Computed values

| Compound | Symmetry | expt. | Functional | Remark | Average volume per atom [Å^3/atom] |
|---|---|---|---|---|---|
| Ti₂WAl | P4/mmm, tetragonal | - | r2SCAN+rVV10 | - | 16.0 |
| Ca₃ZnTa₄N₄O₈ | P4̄2m, tetragonal | - | MACE-MPA-0+D3(BJ) (machine-learned potential) | - | 12.2 |
| Sr₃Pt | P6₃22, hexagonal | - | r2SCAN meta-GGA | - | 42.5 |
| Sr₂ZnSb₂ | Cmc2₁, orthorhombic | - | SOGGA | - | 30.8 |
| Mo₂Sn₂Se₇S | Pm, monoclinic | - | r2SCAN+rVV10 | - | 23.3 |
| CuSn₂ | Pnma, orthorhombic | - | PET-MAD-S 1.6 (machine-learned potential) | - | 21.4 |
| Nb₈Se₃S | I4mm, tetragonal | - | r2SCAN+D3(BJ) | - | 18.3 |
| LiHg₂GaTe₄ | I4̄2m, tetragonal | - | DFT (PBEsol) | - | 31.9 |
| TaNb₃Pt₅ | Imm2, orthorhombic | - | PET-OMat-S (machine-learned potential) | - | 16.6 |
| AgSnSiAs₃ | P1, triclinic | - | B3LYP | - | 26.2 |
| CsRhSe2 | R-3m | - | MACE-MPA-0 (machine-learned potential) | - | 26.1 |
| Sr₂Ni₆Sn | C2/m, monoclinic | - | DFT (PBEsol) | - | 16.3 |
| AlGaTeSe₄ | I4̄, tetragonal | - | MS-B86bl | - | 28.5 |
| Mo₃WCr₉ | R3m, rhombohedral | - | r2SCAN+rVV10 | - | 12.8 |
| LuCu2O4 | I41/a | - | DFT (PBEsol) | - | 10.4 |
| TiMo₂NbTe₈ | Pmm2, orthorhombic | - | r2SCAN+rVV10 | - | 26.4 |
| CoAg3Cu2 | P3m1 | - | PET-OMat-S (machine-learned potential) | - | 14.8 |
| ScTaCo₂Bi₂ | Pmn2₁, orthorhombic | - | MACE-MPA-0 (machine-learned potential) | - | 19.1 |
| Pt₆CuAgZn | Fmm2, orthorhombic | - | r2SCAN meta-GGA | - | 14.8 |
| InAl₅P₂Bi₄ | P1, triclinic | - | MACE-MPA-0 (machine-learned potential) | - | 29.1 |
| TiSnS3Se | Pm | - | rVV10 | - | 22.8 |
| lithium ozonide | Imm2, orthorhombic | volume = 9.78 Å³/atom (diffraction) | PET-OMat-S (machine-learned potential) | doubtful: it relaxed to a cell whose proportions differ from the given one's by over 8% | 10.3 |
| LaOAt | P4/nmm, tetragonal | - | HSE06+D3 | - | 28.2 |
| Al₂In₂PAsSb₂ | Amm2, orthorhombic | - | OFR2 | - | 27.6 |